rutile GeO2 in P42/mnm, #136, (1 0 0) surface, 6.6 Å film; PBEsol; computed band gap 2.40 eV; vs observed: bulk GeO2 (rutile, P42/mnm): band gap 4.68 eV (10 K, optical absorption)
CdI2-type HfS2, nanosheet, 1 layer; LDA; electron affinity 5.43 eV
Na6Se4Zn in P63mc, #186, S replacing Se (7-fold site), 1 in 16; PBEsol; substitution energy -0.13 eV
Cu3InO2 in R-3m, #166, (0001) surface, 6.5 Å film; PBE+D3(BJ) (remark: doubtful: it includes the strain energy of another functional's geometry); surface energy 0.27 J/m²
HfS8Sn2Ti in P1, #1, Bi replacing Sn (site 2 of 2), 1 in 4; PBE+D3(BJ); substitution energy 0.85 eV
Si2CN4 in Aea2, (100) surface, 13.8 Å film; PBEsol; surface energy 1.30 J/m²
ErP in Fm-3m, #225; PBEsol (remark: not the ground state); volume 21.4 Å³ per atom
Al2As2Ga2NP in Cm, #8; PBE; density 4.212 g/cm³; mean distance to the nearest neighbour 2.159 Å; lattice constant a 10.62 Å; lattice constant b 7.590 Å; lattice constant c 7.596 Å; β of the conventional cell 90.12 °
Pb3S2Se in P-1, #2, P replacing S (site 3 of 3), 1 in 12; PBEsol; computed gap between filled and empty levels 0.000 eV
CdMgO5Zn3 in Cm, #8; MACE-MPA-0 (machine-learned potential); volume 13.2 Å³ per atom
NiSi in Pmmn, #59; PBEsol; density of states within about 0.2 eV of the Fermi level 0.276 states/eV per atom; mean Fermi velocity 5.912 10⁵ m/s
GaAlAs2 in Pmn21; GFN1-xTB (tight binding); volume 22.8 Å³ per atom